First-principles data

Ba2Sr8Mg (C2/m) by r2SCAN → cell parameter a 19.96 Å, unit cell dimension b 6.556 Å, lattice constant c 10.12 Å, density ρ 2.789 g cm⁻³, mean distance to the closest neighbouring atom 3.933 Å, lattice parameter β (conventional cell) 115.9 deg
cubic AgBC$_4$N$_4$ (P$\bar{4}$3m, #215), Lu replacing Ag, 1 out of 4 by HSE06 → cell parameter a 5.770 Å, doped-site bond distance d$_{avg}$, averaged over the 4 nearest neighbours 2.205 Å, per-atom volume change ΔV/V$_0$ -0.847 %
SrPb2F6 (Immm) by HSE06 → cell parameter a 4.177 Å, unit cell dimension b 5.907 Å, lattice constant c 12.52 Å, density ρ 6.622 g cm⁻³, mean distance to the closest neighbouring atom 2.535 Å, shortest nearest-neighbor distance 2.521 Å
trigonal Y$_2$HfP$_3$ (yttrium hafnium phosphide) (P$\bar{3}$m1, #164) by r2SCAN → cell parameter a 3.886 Å, lattice constant c 9.601 Å
GeSi3 (P-4m2), In substituting for Ge (site 1 of 2), 1 in 12 by r2SCAN → cell parameter a 3.889 Å, lattice constant c 16.62 Å, doped-site bond distance d$_{avg}$, averaged over the 4 nearest neighbours 2.541 Å, per-atom volume change ΔV/V$_0$ 1.025 %
trigonal Ti$_9$VSi$_6$ (titanium vanadium silicide) (P312, #149) by r2SCAN → cell parameter a 7.413 Å, lattice constant c 5.059 Å
orthorhombic HfPtSi (hafnium platinum silicide) (Pnma, #62), Fe replacing Si, 1 out of 8 by r2SCAN → cell parameter a 6.556 Å, unit cell dimension b 3.896 Å, lattice constant c 7.543 Å, doped-site bond distance d$_{avg}$, averaged over the 9 nearest neighbours 2.649 Å, per-atom volume change ΔV/V$_0$ 0.354 %
rhombohedral ZnMn$_3$O$_7$ (zinc manganese oxide) (R$\bar{3}$, #148) by r2SCAN (remark: not the ground state) → cell parameter a 7.520 Å, lattice constant c 14.29 Å; vs measured: a = 7.55, c = 14.22 Å (X-ray diffraction)
orthorhombic Ca$_2$Ga$_2$O$_5$ (calcium gallium oxide) (Ima2, #46), Mn replacing Ca, 1 out of 8 by HSE06 → cell parameter a 14.51 Å, unit cell dimension b 5.559 Å, lattice constant c 5.362 Å, doped-site bond distance d$_{avg}$, averaged over the 7 nearest neighbours 2.396 Å, per-atom volume change ΔV/V$_0$ -0.776 %
monoclinic Ga$_3$In$_4$P$_3$As$_4$ (Cm, #8), Zn replacing In (next to 3 As and 1 P), 1 out of 12 by r2SCAN → cell parameter a 7.091 Å, unit cell dimension b 4.097 Å, lattice constant c 23.73 Å, doped-site bond distance d$_{avg}$, averaged over the 4 nearest neighbours 2.415 Å, per-atom volume change ΔV/V$_0$ -1.385 %
monoclinic MoHf$_3$C$_2$N$_2$ (C2, #5) by r2SCAN → cell parameter a 6.369 Å, unit cell dimension b 9.136 Å, lattice constant c 4.463 Å, density ρ 12.25 g cm⁻³, mean distance to the closest neighbouring atom 2.207 Å, mean interatomic distance between hafnium and its 6 nearest neighbouring atoms 2.257 Å
monoclinic CaIrO$_4$ (calcium iridium oxide) (C2/c, #15) by r2SCAN (remark: doubtful: the cell's symmetry or starting geometry may have kept it from a lower structure) → cell parameter a 7.253 Å, unit cell dimension b 8.397 Å, lattice parameter β (conventional cell) 115.7 deg